DFT results

| compound | symmetry | case | theory | calculated band gap [eV] | expt. |
|---|---|---|---|---|---|
| Ge2As2Te5 | P-3m1 | - | HSE06@PBE | 0.53 | - |
| Ti3MoAl8 | Imm2 | -3% biaxial strain in the (001) plane | DFT-PBE | 0.00 | - |
| InAl5As6 | P3m1 | +1.2% shear strain between [1-100] and [11-20] | HSE06@PBE | 1.54 | - |
| gamma-PtBi2 | - | -2% biaxial strain in the (0001) plane | WC | 0.00 | unstrained PtBi2 (trigonal layered, P31m): band gap 0 eV (metallic, no gap) |